Within GW (G0W0 from PBE), WMoS2Se2 [Cm] (+1.6% [010] uniaxial strain) is found to have a theoretical smallest valence-to-conduction band gap at the same k-point of 1.722 eV. Experimentally, WMoS2Se2 (alloy, P63/mmc) has an optical gap of 1.74 eV (nanostructure, UV-Vis absorbance).

Within DFT (r2SCAN), AgCu2In [F-43m] is found to have a density of states within about 0.2 eV of the Fermi energy of 0.257 states/eV per atom and a Fermi-surface average of vF of 13.39 10⁵ m/s.